Computed values

compound & symmetry & system & functional & result & lab value \\
\hline
antimony pentoxide (Sb2O5) & P2_1/c & at 5 gigapascals & r2SCAN+rVV10 & volume 11.0 Å³/atom & Sb2O5 (C2/c) at ambient pressure: volume 11.37 Å³/atom (diffraction) \\
ordered In0.25Ga0.75Se0.75S0.25 & P3m1 & under biaxial strain of +2% in the (0001) plane & r2SCAN+rVV10 & hole mass (harmonic mean over directions) 0.287 m_e; energy relative to the unstrained cell 6.918 meV/atom; mean in-plane stress, positive in tension 2.153 GPa & - \\